Formula & Symmetry & System & experimental value & Functional & Volume [Å³/atom] \\
\hline
Ca2TiO4 & I4/mmm, No. 139 & - & - & PBEsol & 12.2 \\
IrPt2Al2 & P-3m1, No. 164 & - & - & WC & 15.1 \\
ordered In0.375Ga0.625P0.25As0.75 & R3m, No. 160 & pressure: 2 GPa & - & PBEsol & 23.3 \\
sodium gallate & R-3m, No. 166 & - & NaGaO2 (Pna21): volume = 13.12 Å³/atom (diffraction) & r²SCAN+rVV10 & 10.1 \\
CaNi3Al2 & P6/mmm, No. 191 & pressure: 4 GPa & - & SevenNet-l3i5 (machine-learned potential) & 14.7 \\
Nb4C2SnS & P-6m2 & - & - & LDA & 14.3 \\
Ta3ZrW2 & P4/mmm, No. 123 & [001] axis strained uniaxially by +3% & - & PET-OMAD-S (machine-learned potential) & 17.8 \\
PtIr & Pmmn, No. 59 & - & - & BEEF-vdW & 15.3 \\